Calculations on MnPRb [P4/nmm, No. 129] with PBEsol yield a ρ of 3.572 g/cm3, a mean NN distance of 2.617 Å, an a-axis lattice constant of 3.773 Å, a lattice constant c of 11.19 Å and a ⟨dNN⟩ (P site, 4-fold coordination) of 2.255 Å. When it is measured, a = 4.284 Å (292 K, neutron powder diffraction). With PBEsol, we obtain for SrSnS2 [Pmc21] an E − E(Amm2) of -13.97 meV/atom, a Voigt–Reuss–Hill shear modulus of 19.81 GPa, a Young's modulus E in the Hill approximation of 51.64 GPa, a Poisson's ratio (Voigt–Reuss–Hill average) of 0.304, a longitudinal wave velocity of the polycrystalline aggregate of 4.008 km/s and a shear sound speed (polycrystalline) of 2.128 km/s. With v2-sregTM, we obtain for FeOSe [P2₁/c, No. 14] (+2.4% (100) biaxial strain, out-of-plane dimension fixed) a calculated lowest direct band-gap energy E_dir of 1.054 eV. Calculations on As₂BaSb [C2/m, No. 12] (pressurized to 4 GPa) with SG4 yield a calculated band gap of 0.0 eV. Calculations on Nb7Ni [R-3m] (-1% uniaxial strain along [11-20]) with HSE06 yield a V/N of 17 Å³ per atom. With PBEsol, we obtain for CrMoP₂ [P-6m2, No. 187] (ordered, space group P-6m2, 19% unlike pairs) a V/N of 13 Å³ per atom. With SCAN+rVV10, we obtain for Hf₆Sb₂V [P-62m, No. 189] (remark: doubtful: it includes the strain energy of another functional's geometry) a formation energy per atom of -0.4 eV atom⁻¹. Calculations on CuIn₃La₄ [P4/mmm, No. 123] with PET-OMat-S (machine-learned potential) yield a V/N of 29 Å³ per atom. Calculations on Co₄NiPt₃ [Cm, No. 8] with PBEsol yield a ρ of 14.73 g/cm3, a mean NN distance of 2.435 Å, an a-axis lattice constant of 5.200 Å, a lattice parameter b of 7.961 Å, a lattice constant c of 4.982 Å and a conventional unit cell angle β of 105.9 deg. With N12, we obtain for ordered Sn₃.₅Ge₂.₅C [Cm, No. 8] (remark: doubtful: it includes the strain energy of another functional's geometry) a formation energy per atom of 0.4 eV atom⁻¹. Calculations on Mn2Rh3Sb [P-3m1] (-1.5% biaxial strain in the (0001) plane) with mBEEF yield a net magnetic moment μ of 1.7 μ_B/atom. With HSE06, we obtain for NiO₃Ti [R-3, No. 148] (ordered, space group R-3, 62% unlike pairs) (remark: not the ground state) a calculated band gap of 3.0 eV. Calculations on CoFePd₆ [P4/mmm, No. 123] with r2SCAN yield a net magnetic moment μ of 1.0 μ_B/atom. With EAM (force field), we obtain for B2 W₀.₅Mo₀.₅ (+2% (001) biaxial strain) a V/N of 16 Å³ per atom. Calculations on La₄PdPtZn₂ [Pmm2, No. 25] with OFR2 yield a DOS within ~0.2 eV of EF of 0.987 states/eV per atom. With PBEsol, we obtain for Ag₂CdCl₄ [C2/m, No. 12] a V/N of 24 Å³ per atom.